DFT-HSE06 predicts that Ba₄InNbO₈ [Cmmm] has a calculated band gap Eg of 4.60 eV. DFT-r2SCAN predicts that Mn₃Pt₅Sb₅Ti₂ [Imm2] has a formation energy from the elements of -0.73 eV/atom. DFT-HSE06 predicts that OSTh [P4/nmm] has a calculated band gap Eg of 2.05 eV. In the lab, it shows a band gap of 2.22 eV (single crystal, single-crystal optical absorption). DFT-r2SCAN gives BFe₄N₅ [I4̄] a formation energy from the elements of -0.25 eV/atom. DFT-r2SCAN gives GeN₂Sr [P2₁/c] a theoretical density of 5.14 g cm⁻³, an energy above the lowest-energy combination of other phases of 30 meV/atom and a cohesive energy of 4.52 eV/atom. DFT-r2SCAN predicts that Li₄S₂Se [Cm] has an atomic volume of 18.1 Å³/atom. r2SCAN+U+rVV10 predicts that CsMn₃O₆ [C2/m] has a theoretical density of 4.29 g cm⁻³. PBEsol+DMFT at 600 K with a fixed double counting, paramagnetic predicts that HNi₉ [I4/mmm] (double counting: fixed, kelvin: 600) has a paramagnetic DMFT band gap of 0.0 eV, a DFT+DMFT mass enhancement factor of 2.2, a DMFT Sommerfeld coefficient Cel/T per formula unit of 185.4 mJ/(mol K²), a largest long-lived local moment of the paramagnet along a single axis from dynamical mean-field theory of 0.3 μ_B and a largest DMFT instantaneous on-site magnetic moment (z component) of 1.04 μ_B. DFT-r2SCAN gives Cu₂MnO₆Ta [C2/m] a formation energy from the elements of -1.83 eV/atom. DFT-r2SCAN gives Eu2BeSi3 [Fmmm] a largest local moment of 6.78 μ_B, a saturation magnetization of 1.37 T, a modulus of the electron spin polarization P(EF) of 41 % and an energy gain of the FM state over the most stable alternative spin configuration of 6 meV per magnetic atom. DFT-HSE06 gives CaF₇Ta [P2₁/m] a magnetic moment of 0.00 Bohr magnetons per atom. r2SCAN+rVV10 gives K2CuVS4 [Fddd] a negative of the reaction energy for O₂ uptake of 4.66 eV per molecule and an O₂ mass uptake (step 1) of 12.9 %. r2SCAN+rVV10 gives BaF2 [Cmc21] a calculated band gap Eg of 7.09 eV. In the lab, BaF2 (cubic fluorite, Fm-3m) shows a band gap of 11.0 eV. DFT-r2SCAN gives LaPtSb [P6₃/mmc] a theoretical density of 9.88 g cm⁻³, an energy above the lowest-energy combination of other phases of -95 meV/atom and a DOS at EF of 0.24 per eV per atom. DFT-PBE predicts that Sc2(SO4)3 [R32] has an atomic volume of 15.4 Å³/atom. When Sc2(SO4)3 (R-3c) is measured, the volume is 14.46 Å³/atom (diffraction). DFT-r2SCAN gives FeCo3Rh4 [Im-3m] an atomic volume of 13.0 Å³/atom. DFT-HSE06 gives Cu₂Se₃TeY₂ [Cm] a calculated band gap Eg of 1.77 eV. DFT-r2SCAN predicts that BrLuS [P2₁/c] has a theoretical density of 6.44 g cm⁻³, an energy above the lowest-energy combination of other phases of 75 meV/atom and a cohesive energy of 5.03 eV/atom. As measured, BrLuS (FeOCl type, Pmmn) has a density of 5.67 g/cm³ (X-ray density). DFT-r2SCAN predicts that BiCuF₆ [P3̄1c] has a formation energy from the elements of -2.10 eV/atom. DFT-r2SCAN predicts that HfO₄Ti [P2/c] has an elastic shear modulus of 67 GPa and a Young's modulus E of 178 GPa. DFT-PBEsol predicts that AlCrO₃ [R3̄] has a PBEsol (∂P/∂T)_V at 300 K of 3.84 MPa/K. PET-MAD, by classical dynamics at 300 K predicts that N₂Ta₃Zr [P31m] (temperature: 2400) has a linear thermal expansivity at 300 K by molecular dynamics using a universal machine-learned force field of 6.6 ppm/°C. DFT-r2SCAN gives BeOs₅Zr₃ [P6̄2m] a theoretical density of 14.19 g cm⁻³, an energy above the lowest-energy combination of other phases of 256 meV/atom, a cohesive energy of 7.06 eV/atom and a DOS at EF of 0.74 per eV per atom. DFT-r2SCAN gives As₂Fe₄Na₃P₂ [I4/mmm] a theoretical density of 4.23 g cm⁻³, a cohesive energy of 3.51 eV/atom and a DOS at EF of 0.52 per eV per atom.